Calculated properties

At the MACE-MPA-0 (a learned potential that was trained on PBE), at its own relaxed structure and not DFT's level, rocksalt CrN [Fm-3m, #225] shows a cell volume per atom of 8.7 A^3/atom. Experiment gives it a volume of 8.92 Å³/atom (diffraction).
At the optB86b-vdW level, BeAl6O10 [P21/c] shows a cell parameter a of 8.974 Å, a cell parameter along the b axis of 13.901 Å, a c-axis lattice parameter of 9.607 Å and a β angle of 90.03 deg.
According to revPBE+D3, LiClO4 [Pnma, #62] has a formation energy from the elements of -0.54 eV atom⁻¹. In experiments on LiClO4 (Pnma), the formation enthalpy is -380.74 kJ/mol (298.15 K).
At the rev-vdW-DF2 level, K2EuSiSe5 [P21/c, #14] shows a cell volume per atom of 27.9 A^3/atom. Experimentally, K2EuSiSe5 (P21/c) has a volume of 28.44 Å³/atom (171 K, diffraction).